| compound | space group | functional | remark | formation energy per atom [eV/atom] | lab value |
|---|---|---|---|---|---|
| O3Pt2S3Si2 | #8 | rVV10 | - | -1.13 | - |
| ordered Ga0.5Al0.5P | #11 | DFT-PBEsol | - | -0.30 | - |
| CaCl6Cs2Ge | #225 | hybrid DFT (HSE06) | - | -1.87 | - |
| Ge2Pb2Si | #8 | hybrid DFT (HSE06) | - | 0.27 | - |
| Fe2InB2 | Cmmm | DFT (r2SCAN) | - | -0.01 | - |
| AlIrNb6 | #200 | AM05 | - | -0.32 | - |
| CdGaSrZn2 | #107 | DFT-PBEsol | - | -0.27 | - |
| Cd4SSeTe2 | #25 | r²SCAN+rVV10 | - | -0.51 | - |
| CdP4Si2Zn | #82 | DFT (LDA) | - | -0.25 | - |
| EuGe3Pd | #107 | DFT (r2SCAN) | - | -0.61 | - |
| As2BiLa3 | #164 | hybrid DFT (HSE06) | - | -1.63 | - |
| ordered Na1.5Li0.5Te | #115 | MACE-MPA-0 (machine-learned potential) | - | -0.96 | - |
| Ta2VC | P63/mmc | SCAN+rVV10 | doubtful: it includes the strain energy of another functional's geometry | -0.20 | - |
| Ba3PCl3 | Pm-3m | DFT-PBEsol | - | -2.07 | - |
| BaCaSr2Zn | #123 | DFT-PBEsol | - | 0.00 | - |
| Y2SeS2 | C2/m | DFT-PBEsol | - | -2.06 | - |
| Co3FeSn8 | #89 | BLYP | doubtful: it includes the strain energy of another functional's geometry | 0.30 | - |
| Ag2MnSe4Sn | #121 | hybrid DFT (HSE06) | - | -0.51 | - |
| CdGa3 | P4/mmm | TM | - | 0.04 | - |
| CdInPSe | R3m | DFT (r2SCAN) | - | -0.55 | - |
| AgSi2Y3Zn3 | #189 | r²SCAN+rVV10 | doubtful: it includes the strain energy of another functional's geometry | -0.64 | - |
| Al2C2TaTi3 | #156 | OFR2 | - | -0.77 | - |
| Ga2Mn6Si3Sn | #65 | DFT-PBEsol | - | -0.17 | - |
| Ge2O8TiZr | #21 | hybrid DFT (HSE06) | doubtful: it includes the strain energy of another functional's geometry | -2.51 | - |
| HfRu2In | P4/mmm | DFT-PBEsol | - | -0.41 | - |
| AuBaGe | #194 | hybrid DFT (HSE06) | doubtful: it includes the strain energy of another functional's geometry | -0.64 | - |
| CdCu2GeS3Se | #8 | BEEF-vdW | - | -0.43 | - |
| CMo3N3Ti | #221 | hybrid DFT (HSE06) | - | -0.40 | - |
| B33 HfNi | Cmcm | DFT-PBEsol | - | -0.51 | formation enthalpy -96.6 kJ/mol (298 K, direct synthesis calorimetry) |
| BeS4TeZn4 | #160 | optB88-vdW | doubtful: it includes the strain energy of another functional's geometry | -0.82 | - |
| Ba4BiSb3O10 | P1 | hybrid DFT (HSE06) | - | -2.02 | - |
| POBr | P4/nmm | rev-vdW-DF2 | - | -0.66 | - |